DFT results

TaSiC2 in P6_3mc, +3.6% (0001) biaxial strain by DFT-PBE -> calculated band gap 0.00 eV
CaSnTi2O6 in P4/mmm by MACE-MPA-0 (machine-learned potential) (remark: without LO-TO splitting) -> highest zone-center phonon 738 cm⁻¹
Mg4GeSiO8 in F-43m, using the Mg4PbSiO8 cell parameters by DFT-PBE -> mean electronic relative permittivity 3.328, long-wavelength refractive index (mean over directions) 1.824, birefringence (extraordinary less ordinary index) 0.000
tetragonal tungsten disilicide, -1.2% (001) biaxial strain by DFT-PBEsol -> lowest optical phonon at the zone centre (negative if imaginary) 276.2 cm⁻¹
ordered Ta2.5Nb0.5Sb in P-4m2, -2% (001) biaxial strain by DFT (r2SCAN) -> lattice constant a 5.175 Å, lattice constant c 5.331 Å, density 14.44 g/cm³, mean distance to the nearest neighbour 2.679 Å, shortest distance from Sb to its first shell of neighbours 2.895 Å, longest distance from Sb to its first shell of neighbours 2.962 Å
GaB3N4 in Imm2, pressure: 3 GPa by r2SCAN+rVV10 -> volume 9.7 Å³ per atom
Bi2SbSe3 in P3m1, using the Bi2SbTe3 cell parameters by PBE+D3(BJ) -> mean distance to the nearest neighbour 2.956 Å, mean distance from the Se site to its first shell of neighbours 3.057 Å
PdS2, sheet by WC -> electron effective mass 0.86 electron masses
NaH in Fm-3m, -2.25% biaxial strain in the (001) plane by GLLB-SC -> calculated smallest direct gap 8.590 eV
LiAu2 in P-3m1, +3.6% (0001) biaxial strain by SevenNet-l3i5 (machine-learned potential) -> energy relative to the unstrained cell 26.10 meV/atom, mean in-plane stress, positive in tension 6.005 GPa
ordered WS0.5Te1.5 in P3m1 by PBE0 -> calculated band gap 1.47 eV
hcp silver in P6_3/mmc by GFN1-xTB (tight binding) -> volume 18.9 Å³ per atom; vs measured: volume 17.81 Å³/atom (diffraction)
hafnium nitride (HfN) in P-6m2 by DFT (r2SCAN) -> density of states at the Fermi level 0.867 states/eV per atom, mean Fermi velocity 3.194 10⁵ m/s
ordered Hg0.5Zn0.5S in P3m1 by revPBE -> electron effective mass 0.09 electron masses
GeSi7 in Pm, +3% shear strain between [010] and [100] by GFN1-xTB (tight binding) (remark: without LO-TO splitting) -> highest zone-center phonon 445 cm⁻¹
stishovite (silica), uniaxial strain ∥ [110]: +1.5% by DFT-PBEsol -> lowest optical phonon at the zone centre (negative if imaginary) 219.9 cm⁻¹, mean electronic relative permittivity 3.475; vs measured: unstrained SiO2 (phase not stated): electronic permittivity 2.37
KBi2 in Fd-3m by r2SCAN+rVV10 -> calculated band gap 0.00 eV; vs measured: band gap 0 eV (a metal, no gap)
RuPtS4 in Cmmm by DFT (LDA) -> density of states within about 0.2 eV of the Fermi level 0.897 states/eV per atom
CsCl-type AuMg by SCAN (remark: doubtful) -> mean Fermi velocity 14.16 10⁵ m/s
MgCdIn4S8 in F-43m by DFT-PBE -> volume 23.5 Å³ per atom
Cd2HgZnS4 in P3m1, uniaxial strain ∥ [11-20]: -1% by SevenNet-l3i5 (machine-learned potential) -> volume 24.8 Å³ per atom
Rb2Pd3Se4 in Fddd by DFT-PBEsol -> volume 26.3 Å³ per atom
HfSiC2 in P3m1 by DFT (r2SCAN) -> shear modulus (Hill average) 57.31 GPa, Young's modulus (Hill average) 155.0 GPa, elastic constant C11 304.0 GPa, elastic constant C12 97.50 GPa, elastic constant C13 103.3 GPa
Ti2NbC2N in I4mm by SCAN -> density of states within about 0.2 eV of the Fermi level 0.332 states/eV per atom